When C9H5N [P-1, triclinic] is calculated with Hartree-Fock (remark: doubtful: the k-mesh, or the interpolation on it, may be too coarse), the calculated direct gap Eg,dir is 9.390 eV.

When As4SO7 [P-1, triclinic] (pressure: 6 GPa) is calculated with r2SCAN+rVV10, the calculated direct gap Eg,dir is 2.816 eV.

When Cs2La2TeSe3 [P3m1, trigonal] ((11-20)-plane biaxial strain: +3%, cell clamped out of plane) is calculated with GW (G₀W₀@HSE06), the calculated direct gap Eg,dir is 3.404 eV.

When SrMg5P4 [P-3m1, trigonal] (+2.25% shear deformation between [11-20] and [0001]) is calculated with DFT-PBEsol, the calculated direct gap Eg,dir is 1.815 eV.

We ran HSEsol on strontium indium oxide (SrIn2O4) [Ama2, orthorhombic] ((001)-plane biaxial strain: +1.5%, cell clamped out of plane) and found that its calculated direct gap Eg,dir is 2.720 eV. Experimentally, unstrained SrIn2O4 (tunnel structure, Pnma) has a band gap of 3.6 eV.

When As7PS12 [Pm, monoclinic] is calculated with GW (G₀W₀@PBEsol), the calculated direct gap Eg,dir is 1.732 eV.

We ran HSE06+D3 on CH6N4O4 [P21/c, monoclinic] and found that its calculated direct gap Eg,dir is 3.705 eV.

We ran DFT-HSE06 on hexagonal dilithium peroxide [P63/mmc, hexagonal] and found that its calculated direct gap Eg,dir is 4.623 eV, its directional harmonic mean hole mass ⟨1/mh*⟩⁻¹ is 3.062 mₑ and its 50th-percentile optical transition energy is 12.86 eV. Experiment gives it an optical gap of 3.0 eV (powder, 295 K, UV/Vis diffuse reflectance).

When Ge3SnSe2Te2 [P4mm, tetragonal] (uniaxially strained by +0.8% along [110]) is calculated with DFT-r2SCAN, the calculated direct gap Eg,dir is 0.517 eV.

When Na2SnMoN4 [I-4, tetragonal] is calculated with DD-RSH-CAM, the calculated direct gap Eg,dir is 3.578 eV.

When NaSrCoH6 [F-43m, cubic] is calculated with DFT-HSE06, the calculated direct gap Eg,dir is 4.483 eV.

When NaFeAlH6 [P312] (+1.5% biaxial strain in the (0001) plane) is calculated with DFT-HSE06, the calculated direct gap Eg,dir is 3.474 eV, the strain energy per atom is 1.908 meV atom⁻¹ and the mean biaxial stress (tension positive) is 2.527 GPa.

We ran r2SCAN+D4 on C30H32N2O2 [P-1, triclinic] (pressure: 2 GPa) and found that its calculated direct gap Eg,dir is 0.927 eV.

When Lu4Te3S4 [C2/m, monoclinic] is calculated with OFR2, the calculated direct gap Eg,dir is 1.517 eV.

When In2Ga4Te5Se [Cm, monoclinic] (under biaxial strain of +1.5% in the (010) plane) is calculated with r2SCAN+D3(BJ), the calculated direct gap Eg,dir is 1.197 eV.

When C10H8N6 [P21, monoclinic] is calculated with r2SCAN+D3(BJ), the calculated direct gap Eg,dir is 4.033 eV.